First-principles data

formula	space group	system	theory	remark	result	measured
anatase TiO2	I4_1/amd	started as anatase	MACE-MPA-0 (machine-learned potential)	-	energy of formation -3.21 eV per atom	formation enthalpy -938.7 kJ/mol (298 K, NIST-JANAF thermochemical tables)
Sr3PbTi2O9	P4/mmm	-	SevenNet-l3i5 (machine-learned potential)	-	energy of formation -2.60 eV per atom	-
AlInGa2As4	P-4m2	-2.25% uniaxial strain along [110]	GGA-PBEsol	-	volume 24.0 Å³ per atom	-
V2Al5	P4/mbm	+1% uniaxial strain along [100]	SCAN	-	computed band gap 0.00 eV	-
GeSiO4	C222_1	-	MACE-MPA-0 (machine-learned potential)	-	shear modulus (Hill average) 31.10 GPa; Young's modulus (Hill average) 57.71 GPa	-
In2GaAl3N3As3	Cm	-	SevenNet-l3i5 (machine-learned potential)	-	bulk modulus 82 GPa	-
PdNi	C2/m	-	GGA-PBE	-	density of states within about 0.2 eV of the Fermi level 1.554 states/eV per atom; mean Fermi velocity 2.298 10⁵ m/s; spin polarisation near the Fermi level -78.30 %; largest spin moment on one atom 0.807 μB	-
ferroelectric LiNbO3	-	-	PET-OMAD-S (machine-learned potential)	-	volume 10.5 Å³ per atom	volume 10.61 Å³/atom (293 K, diffraction)
Al2PAs	R3m	-1% biaxial strain in the (0001) plane	GFN1-xTB (tight binding)	-	volume 21.1 Å³ per atom	-
PdCoOS	R3m	-	GGA-PBE	doubtful	density of states within about 0.2 eV of the Fermi level 0.373 states/eV per atom	-
FeCoNi	P3m1	+1.5% biaxial strain in the (0001) plane	PET-OMat-S (machine-learned potential)	-	volume 11.3 Å³ per atom	-
Ni	Im-3m	-	GGA-PBE	-	density of states within about 0.2 eV of the Fermi level 1.577 states/eV per atom; mean Fermi velocity 2.785 10⁵ m/s; spin polarisation near the Fermi level -63.43 %; largest spin moment on one atom 0.586 μB	Ni (fcc, Fm-3m): ordered moment 0.6 μB (for Ni, 0 K, neutron diffraction)
W2TaReS8	P-6m2	-	DFT-LDA	-	energy of formation -0.93 eV per atom	-
In4SbBi3	Pmma	+6.75% shear strain between [100] and [001]	GGA-PBE	-	computed band gap 0.00 eV	-
Bi2O2S	I4/mmm	-	PBE0@PBE	-	computed smallest direct gap 2.927 eV	-
CrGaF5	Immm	+3% biaxial strain in the (010) plane	SevenNet-0 (machine-learned potential)	-	energy relative to the unstrained cell 17.26 meV/atom; mean in-plane stress, positive in tension 6.439 GPa	-
In2GaAlAs3P	Cm	-	GGA-PBEsol	-	mean electron mass 0.04 electron masses	-
LaPrCF	R3m	-	DFT-LDA	-	density of states at the Fermi level 3.292 states/eV per atom; mean Fermi velocity 0.631 10⁵ m/s; spin polarisation near the Fermi level 87.56 %; largest spin moment on one atom 1.839 μB	-
PdSc2SnO6	P-6m2	on the lattice of NiSc2SnO6	GGA-PBEsol	-	mean distance to the nearest neighbour 2.009 Å; mean distance from the Pd site to its 5 nearest neighbours 1.991 Å	-
Hf4Sn2CN	P-3m1	on the lattice of Ti4Sn2CN	GGA-PBE	-	density of states within about 0.2 eV of the Fermi level 0.290 states/eV per atom	-
marcasite FeS2	Pnnm	-	GGA-PBE	-	shear modulus (Hill average) 125.5 GPa; Young's modulus (Hill average) 293.4 GPa; Poisson's ratio (Hill average) 0.169; longitudinal speed of sound in a polycrystal 8.064 km/s; transverse speed of sound in a polycrystal 5.091 km/s	FeS2 (pyrite, Pa-3): shear modulus 125.7 GPa (298 K, Voigt-Reuss-Hill average), Young's modulus 299.9 GPa, Poisson's ratio 0.137, longitudinal speed of sound 8.021 km/s, transverse speed of sound 5.18 km/s (isotropic polycrystalline average)
InGaAlP3	Imm2	-2% biaxial strain in the (001) plane	GGA-PBE	-	energy relative to the unstrained cell 6.709 meV/atom; mean in-plane stress, positive in tension -2.404 GPa	-
L10 NiFe	P4/mmm	-	EAM (force field)	-	lowest optical phonon at the zone centre (negative if imaginary) 200.0 cm⁻¹	-
Tl2DyCuCl6	Fm-3m	-	SevenNet-l3i5 (machine-learned potential)	-	energy of formation -1.42 eV per atom	-